First-principles data

crystal, symmetry, system, functional, remark, result, observed
In₃Ga₄As₇, Cm, "Ga_In[0] defect (site 2 of 3), 42-atom supercell, referenced to the pure elements", MACE-MPA-0+D3(BJ) (machine-learned potential), -, defect formation energy -0.37 eV, -
PdNiSi2, Pmn21, "(100) surface, 6.8 Å film", PBEsol, -, work function 4.71 eV, -
CrSi, P63/mmc, "(11-20) surface, 4.2 Å film", PBE, -, surface energy 0.88 J/m2, -
ordered GaTe₀.₅Se₀.₅, P3m1, "nanosheet, 1L", r²SCAN+D3(BJ), -, calculated smallest direct gap 1.690 eV, "GaTe0.5Se0.5 (alloy, monoclinic, C2/m): band gap = 1.8 eV (nanostructure, photoluminescence)"
2H-BaMnO₃, P6₃/mmc, -, PBE, not the ground state, largest spin moment on one atom 2.813 μB, "ordered moment = 1.31 μB (for Mn, 1.7 K, neutron powder diffraction)"
ordered Sn₀.₃₇₅Si₀.₆₂₅, P-43m, -, PBEsol, -, density 4.119 g/cm³; mean distance to the nearest neighbour 2.468 Å; lattice constant a 5.850 Å; mean distance from Si to its 4 nearest neighbours 2.508 Å; mean distance from Sn to its 4 nearest neighbours 2.580 Å, -
CuAl₃, C2/m, "Al_Cu[0] defect, simulation box of 48 atoms", r2SCAN, -, density of states within about 0.4 eV of the Fermi level 0.318 states/eV per atom, -
TaMoC₂, Imm2, "W_Ta defect, 12.5% W doping", r2SCAN, -, density of states within about 0.4 eV of the Fermi level 0.467 states/eV per atom, -
BiSbAsPO₁₀, P1, -, PBE, -, volume 14.2 Å³/atom, -
InGaAlSb₃(100) surface, Imm2, 11.1-Å-thick slab, PBEsol, -, mean distance to the nearest neighbour 2.679 Å; distance between the film's outermost nuclei 9.611 Å; shortest distance between two atoms 2.615 Å, -
InN, F-43m, -, PBEsol, -, shear modulus (Hill average) 52.56 GPa; Young's modulus (Hill average) 139.6 GPa; elastic constant C11 172.8 GPa; elastic constant C12 116.8 GPa; elastic constant C44 80.01 GPa; Poisson's ratio (Hill average) 0.328, -
GaAlAsSb(11-20) surface, R3m, 4.2-Å-thick slab, r2SCAN, -, electron affinity 3.64 eV, -